A (100) slab of thorium diantimonide (ThSb2) (space group P4/nmm, no. 129) (8.7 Å thick layer) was studied in r²SCAN+rVV10 (remark: doubtful: it includes the strain energy of another functional's geometry), where its surface energy σ equals 1.22 J/m².
Within HSEsol, a (010)-oriented Sn2Sb2Te5 surface (space group Cm, no. 8) (6.2 Å thick layer) is found to have a calculated Eg (direct) of 0.830 eV.
a (11-20)-oriented CdZnO2 surface (space group P3m1, no. 156) (5.1 Å thick layer) was studied in r2SCAN, where its conduction band minimum below the vacuum level equals 4.47 eV.
Within LDA (VWN), a (110)-oriented B2 VMn surface (4.0 Å thick layer) (remark: doubtful) is found to have a mean density of states in a window of roughly ±0.2 eV centred on EF of 1.299 states/eV per atom.
Experimentally, BN (P-6m2) has an optical gap of 6.1 eV (film, 1 layer, 10 K, deep-UV reflectance and photoluminescence). Within PBEsol, a 2D sheet of boron nitride (BN) (space group P-6m2, no. 187) (layer count 2) is found to have a calculated energy gap of 4.38 eV.
A neutral aluminum vacancy (V_Al) (site 5 of 6) in Ta2NbWAl12 (space group Pmmm, no. 47) (32-atom cell, μi = μi(pure element)) was studied in MACE-MPA-0 (machine-learned potential), where its formation enthalpy equals 1.77 eV.
Within r²SCAN+D3(BJ)-ATM, the (110) surface of Mg3Zn2O5 (space group I4/mmm) (6.4 Å film) is found to have a conduction band minimum below the vacuum level of 2.31 eV.
A neutral copper vacancy (V_Cu) in CuInSSe (space group Pmm2, no. 25) (32-atom cell, μi = μi(pure element)) was studied in PBE+D3 (remark: doubtful: it includes the strain energy of another functional's geometry), where its formation enthalpy equals 0.26 eV.
A neutral Os vacancy in Ta2VOs (space group Fm-3m) (32-atom cell) was studied in PBE, where its mean outward NN displacement Δr around the defect equals -0.069 angstrom and its largest displacement of a host atom equals 0.069 angstrom.
Within PBEsol, the (010) surface of CaSc2ZrO6 (space group P21/c) (7.7 Å film) is found to have a mean distance to the closest neighbouring atom of 2.019 angstrom, a separation of the film's two opposite outermost atomic planes of 7.167 angstrom and a shortest interatomic distance of 1.908 angstrom.
Within PET-OMat-S+D3(BJ) (machine-learned potential), a sheet of TaIrTe4 (space group Pmn21) (1 layer) is found to have a cleaving energy of 0.58 J/m².
An antimony-for-selenium substitution (Sb_Se) in iron(II) selenide (FeSe) (space group P4/nmm, no. 129) (with 25% antimony) was studied in LDA (VWN) (remark: doubtful: the cells may be in different spin or electronic states, so their differences needn't come from the stated change), where its mean density of states in a window of roughly ±0.4 eV centred on EF equals 1.012 states/eV per atom, its degree of spin polarisation around EF equals -28.92 %, its total magnetization of the cell equals 2.086 μB and its max. atomic spin moment ms equals 0.575 μB.